crystal	symmetry	case	theory	remark	result	experimental value
H6 Na3 O7 Ta1	R3	under biaxial strain of +1.6% in the (0001) plane	PET-MAD-S 1.6+D3(BJ) (machine-learned potential)	-	E_strain 1.241 meV atom⁻¹; direction-averaged in-plane stress σ_ip (positive for tension) 1.280 GPa	-
fcc Co	-	-	CHGNet 0.3.0 (machine-learned potential)	-	bulk elastic modulus 121 GPa	bulk modulus 182 GPa (300 K)
Hf5 Sr1	P2/m	+0.75% [010] uniaxial strain	DFT (PBEsol)	-	density of states within about 0.2 eV of the Fermi energy 1.231 states/eV per atom; E_strain 0.489 meV atom⁻¹; σ (uniaxial, tension positive) 0.872 GPa	-
thortveitite (Sc2Si2O7)	C2/m	-	DFT (PBE)	-	volume 11.8 Å³ per atom	volume 11.47 Å³/atom (diffraction)
epsilon-FeSi	P213	-1% biaxial strain in the (111) plane	SevenNet-l3i5 (machine-learned potential)	-	volume 10.9 Å³ per atom	-
NiAgCu2In2	P-6m2	-	PET-OMat-S (machine-learned potential)	-	formation energy from the elements 0.10 eV/atom	-
PbFCl-type SrFBr	-	-	DFT (PBEsol)	without LO-TO splitting	highest-frequency Γ mode without LO–TO splitting 288 cm-1	-
Ni8GeSi7	Cm	-	DFT (PBEsol)	-	volume 12.0 Å³ per atom	-
wurtzite ZnO	P63mc	-	DFT (PBE)	doubtful	static k value 11.0	static permittivity 8.75
Al2 La1 O6 Y1	I-42m	under biaxial strain of +1.6% in the (001) plane	MACE-MPA-0 (machine-learned potential)	-	volume 11.0 Å³ per atom	-
Mn1 Na2 O8 V3	R3	-	DFT (PBE)	not the ground state	volume 11.5 Å³ per atom	-
AsSbI6	-	sheet	DFT (PBEsol)	-	lowest q = 0 optical phonon frequency ν_opt (minus sign if imaginary) 28.35 cm-1	-
cubic perovskite SrRuO3	-	-	r2SCAN meta-GGA	-	net spin moment 0.41 μB per atom	SrRuO3 (orthorhombic perovskite, Pnma): saturation moment per atom 0.28 μB
Cl4 Cu1 Ga1	Cmmm	pressurized to 6 GPa	PBEsol+D3	doubtful	electron band mass 0.33 m0	-
Al2 N4 Sc1 Y1	Cm	-	DFT (PBE)	-	formation energy from the elements -1.31 eV/atom	-
GaBN2	P-4m2	-	DFT (PBEsol)	-	shear sound speed (polycrystalline) 5.769 km s⁻¹; Θ_D (elastic) 936.7 K	-
Ba1 O6 Sr1 Zr2	Pmm2	-	DFT (PBEsol)	-	electron band mass 0.57 m0	-
B2 ZnAu	Pm-3m	-	DFT (PBE)	-	formation energy from the elements -0.22 eV/atom	formation enthalpy -46.1 kJ/mol (298 K)
cubic SrTiO3	Pm-3m	+0.5% [111] uniaxial strain	SevenNet-l3i5 (machine-learned potential)	-	lowest q = 0 optical phonon frequency ν_opt (minus sign if imaginary) -130.9 cm-1	-
Ba1 P2 Pd2	P4/mmm	-	vdW-DF-cx	doubtful	density of states within about 0.2 eV of the Fermi energy 0.337 states/eV per atom	-
Na2 O1	Pn-3m	-	HSE06 hybrid DFT	-	theoretical lowest direct band-gap energy E_dir 1.775 eV	-
Si1 Sn1	P3m1	-	DFT (PBE)	-	calculated density 4.374 g/cc; nearest-neighbor distance averaged over all atoms 2.538 Å; unit cell dimension a 4.290 Å; c lattice constant 10.49 Å; mean Sn-site bond distance (CN = 4) 2.668 Å	-
Ag1 Mg4 Ni3	Cmmm	-	DFT (PBEsol)	-	density of states within about 0.2 eV of the Fermi energy 0.467 states/eV per atom	-
Ga1 N2 Y1	Pmc21	-	DFT-LDA	-	volume 13.9 Å³ per atom	-